First-principles data

We ran PBE on Zn4S3Se [P3m1] (+1.2% shear strain between [0001] and [1-100]) and found that its total energy per atom referenced to zero strain is 0.254 meV per atom and its stress in shear is 0.324 GPa. We ran r2SCAN on tetragonal barium titanate [P4mm] (+1% isotropic strain within the (100) plane) (remark: without LO-TO splitting) and found that its highest-frequency Γ mode without LO–TO splitting is 567 cm-1. In the lab, unstrained BaTiO3 (tetragonal perovskite, P4mm) shows a highest zone-centre phonon of 520 cm⁻¹ (powder, 300 K, Raman spectroscopy). We ran PBEsol on BaAgAs [P63/mmc] (+3% isotropic strain within the (10-10) plane) and found that its mean atomic volume is 28.1 A^3/atom. When unstrained BaAgAs (P63/mmc) is measured, the volume is 27.32 Å³/atom (diffraction). When Ti2V2Si3Hf [Pmmm] is calculated with PBE, the mean atomic volume is 15.0 A^3/atom.